First-principles data

FeSbTe in P21/c / PBEsol+DMFT at 600 K with a fixed double counting / minimum of the magnetic-ion character at the VBM and at the CBM (DMFT, 0 if gapless or if the gap is set by a wide band): 0.00 %
ordered Cs<sub>0.5</sub>Li<sub>0.5</sub>Cl in C2/c, #15 / r2SCAN / shear modulus: 8 GPa / elastic modulus: 20 GPa
Ag<sub>2</sub>SrSiS<sub>4</sub> in I222, #23 / r²SCAN+rVV10 / computed E<sub>gap</sub>: 1.10 eV [observed: Ag2SrSiS4 (tetragonal Ag2BaGeS4 type, I-42m): band gap 2.08 eV (powder, diffuse reflectance)]
AlBaH<sub>5</sub> in Pna2<sub>1</sub>, #33 / r2SCAN / formation energy: -0.44 eV atom⁻¹